Simulation summary

## Zn3BeTe4 (I-42m), (001) in-plane biaxial strain of -2%
DSH results
calculated direct band gap: 3.144 eV

## KCsSeF6 (P312)
GGA-PBEsol results
calculated direct band gap: 4.589 eV

## BSe (P-3m1)
r2SCAN+rVV10 results
calculated direct band gap: 3.292 eV

## hexagonal La2O3 (P-3m1), +1.5% [1-100] uniaxial strain, lateral dimensions fixed
HSE results
calculated direct band gap: 5.407 eV
E_strained − E_unstrained: 2.418 meV per atom
uniaxial tensile stress (negative in compression): 3.096 GPa
observed: La2O3 (C-form, Ia-3): optical gap 5.6 eV (film, onset of strong absorption, UV absorption edge)

## Rb4SSe (R-3m), lattice fixed to that of K4SSe
ωB97X results
calculated direct band gap: 7.393 eV

## Li2O (P42/mnm), +3% biaxial strain in the (001) plane, other dimensions held
HSE results
calculated direct band gap: 4.745 eV

## Cu4SnAs10 (R3m)
r²SCAN results
calculated direct band gap: 0.508 eV

## Ca2SrBaO2Te2 (P3m1)
WC results
calculated direct band gap: 1.755 eV

## Al2CdSeTe3 (P1), under uniaxial strain of +1.5% in the [010] direction
r2SCAN+D4 results
calculated direct band gap: 2.119 eV

## GaSiS (R-3m)
optPBE-vdW results
calculated direct band gap: 0.854 eV

## InCa2SbO6 (C2/m)
HLE17 results
calculated direct band gap: 2.835 eV
observed: InCa2SbO6 (P21/c): band gap 4.5 eV (powder, diffuse reflectance)

## LiO (C2/m), at a pressure of 1.5 GPa
HSE results
calculated direct band gap: 5.203 eV
observed: LiO (P63/mmc) at ambient pressure: optical gap 3.0 eV (powder, 295 K, UV/Vis diffuse reflectance)

## CdHgSTe (Cm)
HSE12 results
calculated direct band gap: 0.911 eV
reciprocal of the direction-averaged inverse hole effective mass: 0.197 m_e

## Cd3HgSTe3 (P3m1), lattice fixed to that of HgZn3STe3
r2SCAN+rVV10 results
calculated direct band gap: 0.304 eV

## Cu3RbTeSe (P3m1)
rSCAN results
calculated direct band gap: 1.523 eV

## In5P4As (Imm2)
HSE results
calculated direct band gap: 1.161 eV